{"compound": "BaSrF2Cl2", "space_group": "R-3m", "method": "PET-MAD-S 1.6 (machine-learned potential)", "polycrystalline shear modulus in the Voigt-Reuss-Hill approximation [GPa]": 8.50, "isotropic Young's modulus in the Voigt–Reuss–Hill (VRH) scheme [GPa]": 23.33, "c11 [GPa]": 48.24, "c12 [GPa]": 31.57, "c13 [GPa]": 25.60, "c33 [GPa]": 28.87}
{"compound": "Ga8P7As", "space_group": "Cm", "method": "LDA", "remark": "doubtful: it includes the strain energy of another functional's geometry", "E_f [eV per atom]": -0.38}
{"compound": "TaVCo4", "space_group": "F-43m", "system": "in the TaNbCo4 lattice", "method": "PBE", "remark": "doubtful", "magnetization M [μB/atom]": 0.21}
{"compound": "VBrCl", "space_group": "Cm", "method": "optB88-vdW", "remark": "doubtful: it includes the strain energy of another functional's geometry", "E_f [eV per atom]": -1.54}
{"compound": "CdZn2Sc2O6", "space_group": "R3m", "method": "PBE", "calculated Eg^dir [eV]": 1.528}
{"compound": "Ag3Cu3Sn2", "space_group": "Pmm2", "system": "-1.5% biaxial strain parallel to (100)", "method": "LDA", "remark": "doubtful", "E_strain [meV per atom]": 3.443}
{"compound": "YAgOS", "space_group": "I-4m2", "method": "PBEsol", "average volume per atom [A^3/atom]": 17.6}
{"compound": "Cd3BiSb", "space_group": "Cmme", "method": "SCAN", "calculated bandgap energy [eV]": 0.00}
{"compound": "Hf2Zr2SnSe10", "space_group": "R-3m", "method": "PBEsol", "E_f [eV per atom]": -0.89}
{"compound": "hcp Ag", "space_group": "P63/mmc", "system": "-3.6% biaxial strain parallel to (0001)", "method": "r2SCAN", "average volume per atom [A^3/atom]": 16.6, "experimental value": "unstrained Ag (P63/mmc): volume 17.81 Å³/atom (diffraction)"}
{"compound": "Ga4AlPAs4", "space_group": "R3m", "system": "+1% biaxial strain in the (0001) plane", "method": "PBEsol", "calculated Eg^dir [eV]": 0.662}
{"compound": "ScAl3O6", "space_group": "R3", "method": "WC", "remark": "doubtful", "hole effective mass (harmonic mean over directions) [m_e]": 1.056}
{"compound": "Cu2GaAlO4", "space_group": "P-3m1", "system": "-3% biaxial strain parallel to (0001)", "method": "PBEsol", "unit cell dimension a [Å]": 2.824, "lattice parameter c [Å]": 11.50, "mass density [g cm⁻³]": 6.018, "average nearest-neighbor distance [Å]": 1.871, "shortest Cu nearest-neighbour distance [Å]": 1.851, "distance from copper to the furthest atom in its first coordination sphere [Å]": 1.857}
{"compound": "Mg2STe", "space_group": "P3m1", "system": "at 1.5 GPa", "method": "PBE", "calculated Eg^dir [eV]": 1.546}
{"compound": "ScSbSeTe2", "space_group": "Imm2", "method": "PET-MAD-S 1.6 (machine-learned potential)", "E_f [eV per atom]": -0.60}
{"compound": "ZrS2", "system": "2D sheet, uniaxial ε = -1.5% along the shortest lattice translation", "method": "LDA", "E_strain [meV per atom]": 2.424, "uniaxial stress as force per unit width (positive for tension) [N/m]": -1.233}